Simulation summary

DFT (PBE) gives cadmium metastannate (C2/m) (-2.4% uniaxial strain along [010]) (remark: doubtful) a reciprocal of the direction-averaged inverse hole effective mass of 1.188 m_e.

MACE-MPA-0 (machine-learned potential) gives ScBiTi2O6 (R3) an elastic modulus C44 of 44.47 GPa, a VRH Poisson's ratio of 0.375, a polycrystalline longitudinal sound velocity of 5.896 km/s, a vt (polycrystal) of 2.639 km/s and a Debye temperature from elastic constants of 386.5 K.

DFT (r2SCAN) gives MgHfHg6 (P-6m2) (-0.75% uniaxial strain along [0001]) a lattice parameter a of 6.449 Å, a c of 4.772 Å, a calculated density of 13.59 g/cc, a mean nearest-neighbor separation of 2.998 Å, a min. Hg–1NN distance of 2.996 Å and a longest Hg bond length in the first coordination shell of 3.311 Å.

LDA+SOC gives tetradymite-type Sb2SeTe2 (R-3m) (+3% biaxial strain in the (0001) plane, other dimensions held) a calculated VBM–CBM gap of 0.17 eV. Experimentally, unstrained Sb2SeTe2 (R-3m) has a band gap of 0.34 eV (296 K, optical transmission).

PBE+D3(BJ) gives GaVAs2I2 (Cm) a ΔEf of -0.26 eV per atom.

PBE+D3(BJ) gives TiReS2Se2 (P-6m2) (-0.75% biaxial strain in the (0001) plane) an out-of-plane strain ε⊥ for the (0001) orientation of 0.205 %.

r²SCAN+D3(BJ) predicts that In4Ga3P6As (Cm) (remark: doubtful: it includes the strain energy of another functional's geometry) has a ΔEf of -0.40 eV per atom.

DFT (PBE) gives wurtzite MgSe (P63mc) a bulk modulus B of 45 GPa. In experiments on MgSe (Fm-3m), the bulk modulus is 62.8 GPa (powder, energy-dispersive X-ray diffraction under pressure).

MACE-MPA-0 (machine-learned potential) gives tin monosulfide (Fm-3m) (on the lattice of SnSe) a polycrystalline longitudinal sound velocity of 3.765 km/s, a vt (polycrystal) of 2.159 km/s and a Debye temperature from elastic constants of 236.2 K. Measurements on unstrained SnS (Pnma) find a longitudinal speed of sound of 3715 m/s (ultrasonic pulse echo), a transverse speed of sound of 1701 m/s (ultrasonic pulse echo) and a Debye temperature of 190 K (effective lattice temperature seen by Sn, high-temperature region, 119Sn Mössbauer recoil-free fraction).

DFT (r2SCAN) gives TiWC2 (P4/mmm) a Debye temperature from elastic constants of 720.3 K.

DFT (PBEsol) gives AuCuSn2 (P-3m1) (+1.2% uniaxial strain along [0001]) a lattice parameter a of 4.214 Å, a c of 5.300 Å, a calculated density of 10.14 g/cc, a mean nearest-neighbor separation of 2.683 Å, a min. Cu–1NN distance of 2.650 Å and a longest Cu bond length in the first coordination shell of 2.717 Å. Experiment gives unstrained AuCuSn2 (P-3m1) a = 4.26, c = 5.269 Å (single crystal, X-ray diffraction).

WC predicts that PtPd4CoSi3 (Pm) (+4.5% shear strain between [001] and [010]) has a net magnetization of 0.09 Bohr magnetons per atom.

DFT (PBEsol) gives Sc3BiO6 (R3) a static relative permittivity of 28.1.

DFT (PBEsol) predicts that SiIn (P6_3mc) has a calculated density of 4.578 g/cc, a mean nearest-neighbor separation of 2.546 Å, a lattice parameter a of 3.946 Å, a c of 7.688 Å and a shortest In nearest-neighbor distance of 2.546 Å.

rSCAN predicts that SnSi3Ge4 (P3m1) has a density of electronic states g(E) within roughly 0.2 eV on either side of the Fermi level of 0.069 states/eV per atom.

GFN1-xTB (tight binding) predicts that zinc-blende indium phosphide (+2% biaxial strain in the (001) plane) has an atomic volume of 27.1 Å3/atom. As measured, unstrained InP (F-43m) has a volume of 25.03 Å³/atom (diffraction).

DFT (PBEsol) gives ZrNi (P-6m2) (at 7.5 GPa) an atomic volume of 16.5 Å3/atom. When ZrNi (Cmcm) at ambient pressure is measured, the volume is 16.65 Å³/atom (diffraction).

DFT (PBE) predicts that NaMgAs (P4/nmm) (+0.75% uniaxial strain along [001]) has a calculated VBM–CBM gap of 0.93 eV.

DFT-LDA predicts that WMoTe4 (P-6m2) has a bulk modulus B of 46 GPa.

DFT (PBE) predicts that Sn3C5 (P-43m) has a ΔEf of 1.25 eV per atom.

DFT (PBEsol) gives PVO4 (Cmmm) (-1.2% biaxial strain in the (001) plane) a net magnetization of 0.00 Bohr magnetons per atom.

DFT (PBEsol) predicts that YMnCo (Imma) (+2% biaxial strain in the (001) plane) has an atomic volume of 15.5 Å3/atom.

DFT (PBEsol) gives KLaHf2Se6 (P4/mmm) a lowest zone-center optical phonon frequency (negative if imaginary) of -83.07 1/cm.

PET-OMat-S (machine-learned potential) gives antifluorite magnesium germanide a bulk modulus B of 51 GPa. Experimentally, Mg2Ge (Fm-3m) has a bulk modulus of 54.6 GPa (Voigt average from measured stiffnesses).

DFT (PBE) predicts that ZrCr4P2 (P4_2/mnm) has a highest spin magnetic moment among all atomic sites of 0.000 μB.

DFT-LDA gives MnP-type NiSi (Pnma) (-1.2% uniaxial strain along [001]) a density of electronic states g(E) within roughly 0.2 eV on either side of the Fermi level of 0.235 states/eV per atom, an E_strain of 0.763 meV/atom and a stress along the uniaxial loading direction (positive for tension) of -1.757 GPa.

DFT-LDA predicts that InAlN2 (R-3m) has an atomic volume of 10.2 Å3/atom.

MACE-MPA-0 (machine-learned potential) predicts that Sn4SiGe5 (Imm2) (-1.5% uniaxial strain along [010]) has an E_strain of 1.161 meV/atom and a stress along the uniaxial loading direction (positive for tension) of -0.911 GPa.

GFN1-xTB (tight binding) gives Ga2PAs (R3m) a lowest zone-center optical phonon frequency (negative if imaginary) of 44.44 1/cm.

MACE-MPA-0 (machine-learned potential) gives rock-salt YS (Fm-3m) an atomic volume of 21.3 Å3/atom. In the lab, it shows a volume of 20.65 Å³/atom (diffraction).

SevenNet-l3i5 (machine-learned potential) predicts that YScTa2O8 (P2) has a ΔEf of -3.21 eV per atom.

DFT (PBE) predicts that silica (P6_222) (+3% biaxial strain in the (10-10) plane) has an E_strain of 15.79 meV/atom and an avg. in-plane stress (+ = tension) of 5.994 GPa.